DFT results

At the r²SCAN level, the sodium tungsten oxide Na2W2O7 (space group #64) (on the r2SCAN+rVV10 structure) shows a high-frequency relative permittivity of 3.14.
According to PBE, Ni3(BO3)2 kotoite has a high-frequency relative permittivity of 6.38.
Experiment gives KCoF3 (Pm-3m) an electronic permittivity of 2.18 (infrared reflectivity fit). At the r2SCAN+U with independent particles and HSE06's gap level, perovskite KCoF3 (space group Pm-3m) (on the r2SCAN+U structure) shows a high-frequency relative permittivity of 2.25.
Measurements on InAs (F-43m) find an electronic permittivity of 12.25. According to HSE06, zincblende InAs (on the r2SCAN+rVV10 structure) (remark: on the structure from r²SCAN+rVV10) has a high-frequency relative permittivity of 11.9.
When ZnO (P63mc) is measured, the electronic permittivity is 3.75 (wurtzite). According to LDA, wurtzite ZnO (space group P63mc) has a high-frequency relative permittivity of 5.08.
At the PBE level, LiAl(PO4)(OH) (space group P-1) shows a high-frequency relative permittivity of 2.76.
At the PBE+D3 level, the barium thulium zinc oxide BaTm2ZnO5 (space group #62) shows a high-frequency relative permittivity of 4.51.
In experiments on MgAl2O4 (Fd-3m), the electronic permittivity is 3 (square of refractive index). At the LDA level, normal spinel MgAl2O4 shows a high-frequency relative permittivity of 3.08.